Calculated properties

crystal & symmetry & case & lab value & theory & result \\
\hline
Rb5Nb4VO15 & P1 & - & - & r2SCAN & volumetric mass density 4.54 g/cm^3; E_hull (compound itself excluded from the hull) 36 meV/atom; atomisation energy per atom 5.73 eV per atom \\
cubic EuZrN2 & No. 227 & - & - & r2SCAN & volumetric mass density 8.10 g/cm^3; E_hull (compound itself excluded from the hull) 20 meV/atom; atomisation energy per atom 6.07 eV per atom; DOS(EF) 0.53 per eV per atom \\
rhombohedral Na4(BO3)Cl & No. 160 & - & - & PBE & total magnetic moment per atom 0.0 Bohr magnetons per atom \\
tetragonal Be13C5N2 & No. 119 & - & - & PBE & calculated VBM–CBM gap 1.4 eV \\
LuThPd2 & Pmma & - & - & r2SCAN & volumetric mass density 11.32 g/cm^3; atomisation energy per atom 5.49 eV per atom; DOS(EF) 0.686 per eV per atom \\
tetragonal TlVF6 & No. 132 & - & - & r2SCAN & volumetric mass density 4.56 g/cm^3; E_hull (compound itself excluded from the hull) 19 meV/atom; atomisation energy per atom 4.27 eV per atom \\
orthorhombic Rb4BiAs3 & No. 20 & - & - & HSE06 & calculated VBM–CBM gap 1.2 eV \\
LaB3O6 & P21 & - & - & r2SCAN & E_form -3.0 eV per atom \\
tetragonal praseodymium oxytelluride & No. 139 & - & - & r2SCAN+rVV10 & shear modulus of elasticity 40 GPa; tensile modulus 102 GPa \\
La3SbSe3 & R3c & - & - & HSEsol & atomic volume 27 Å^3/atom \\
cubic Rb2LiLuF6 & No. 225 & - & - & r2SCAN0 & atomic volume 15 Å^3/atom \\
Hf2Ni8Be9 & R-3m & - & - & r2SCAN & E_form -0.4 eV per atom \\
rhombohedral Cs2Cr3ThO12 & No. 146 & - & - & r2SCAN & atomic volume 17 Å^3/atom \\
triclinic H4P3O2Br7 & No. 1 & - & - & r2SCAN+rVV10 & total magnetic moment per atom 0.0 Bohr magnetons per atom \\
orthorhombic Rb2InBr5 & No. 63 & - & - & r2SCAN+rVV10 & volumetric mass density 3.85 g/cm^3; E_hull (compound itself excluded from the hull) 30 meV/atom; atomisation energy per atom 2.98 eV per atom \\
monoclinic BaPt2As2 & No. 11 & without spin polarization & - & r2SCAN & atomic volume 21 Å^3/atom \\
SrEuTh2P4 & I-4m2 & - & - & r2SCAN & volumetric mass density 6.43 g/cm^3; E_hull (compound itself excluded from the hull) 30 meV/atom; atomisation energy per atom 5.31 eV per atom; DOS(EF) 0.46 per eV per atom \\
orthorhombic Ba3CuPdO5 & No. 74 & - & - & r2SCAN & volumetric mass density 6.18 g/cm^3; E_hull (compound itself excluded from the hull) 67 meV/atom; atomisation energy per atom 4.83 eV per atom \\
Heusler Ni2MnSn & Fm-3m & transition: Curie & Curie-Weiss temperature 356 K (for Mn) & PBE linear response & linear-response Curie–Weiss temperature ΘCW 426 K \\
delafossite AgCrO2 & R-3m & - & volume 11.90 Å³/atom (diffraction) & r2SCAN+rVV10 & atomic volume 12 Å^3/atom \\
monoclinic KMoF4 & No. 15 & - & - & r2SCAN & volumetric mass density 3.62 g/cm^3; E_hull (compound itself excluded from the hull) 31 meV/atom; atomisation energy per atom 4.45 eV per atom \\
Ta2WAu2 & I4/mmm & no spin & - & r2SCAN & atomic volume 17 Å^3/atom \\
Ti2Nb7Ga & P4/mmm & - & - & PBE & bulk modulus B0 150 GPa \\
tetragonal KCu3S3 & No. 129 & - & - & r2SCAN & volumetric mass density 4.12 g/cm^3; E_hull (compound itself excluded from the hull) 55 meV/atom; atomisation energy per atom 3.59 eV per atom; DOS(EF) 0.69 per eV per atom \\